Computed values

- Cs6GaBi3 (P2_1/m): HSE06 theoretical minimum vertical gap between the valence and conduction bands 0.82 eV
- Fe3As2P4 (Pnnm): HSE06 theoretical minimum vertical gap between the valence and conduction bands 1.53 eV
- antiperovskite Sr3PbO: HSE06 theoretical minimum vertical gap between the valence and conduction bands 0.17 eV
- rosiaite-type PbSb2O6: HSEsol theoretical minimum vertical gap between the valence and conduction bands 3.79 eV, theoretical band gap including spin-orbit coupling 3.26 eV, crystallographic density Dx 7.02 g/cc, energy relative to the most stable decomposition products -87 meV/atom [experiment: band gap = 3.54 eV (powder, UV-vis diffuse reflectance)]
- FeSeI (Pmn21): r2SCAN+rVV10 theoretical minimum vertical gap between the valence and conduction bands 0.71 eV
- Cs2NaGaP2 (Ibam): HSEsol theoretical minimum vertical gap between the valence and conduction bands 2.15 eV, crystallographic density Dx 4.09 g/cc [experiment: Cs2NaGaP2 (phase not stated): density = 4.01 g/cm³ (orthorhombic, X-ray density)]
- CuOsF6 (P-1): HSE06 theoretical minimum vertical gap between the valence and conduction bands 1.90 eV, crystallographic density Dx 5.54 g/cc
- YBS3 (R-3c): HSE06 theoretical minimum vertical gap between the valence and conduction bands 3.40 eV
- LiMgN (F-43m): HSE06 theoretical minimum vertical gap between the valence and conduction bands 3.69 eV, crystallographic density Dx 2.48 g/cc, energy relative to the most stable decomposition products -71 meV/atom [experiment: LiMgN (alloy, Fm-3m): band gap = 3.3 eV; LiMgN (antifluorite type): density = 2.41 g/cm³]
- Ac3NS3 (R3c): HSE06 theoretical minimum vertical gap between the valence and conduction bands 3.31 eV
- BaPdSi2O6 (I4/mmm): HSE06 theoretical minimum vertical gap between the valence and conduction bands 3.55 eV
- NaCoS2 (Fd-3m): HSE06 theoretical minimum vertical gap between the valence and conduction bands 2.38 eV